DFT results

formula	symmetry	method	average volume per atom [Å^3/atom]	expt.
monoclinic Ba4Ir2CuAu	Pm	PET-OMat-S (machine-learned potential)	38	-
monoclinic Zn2Ge3O8	C2/m	r²SCAN	10	Zn2Ge3O8 (P4332): volume = 10.65 Å³/atom (diffraction)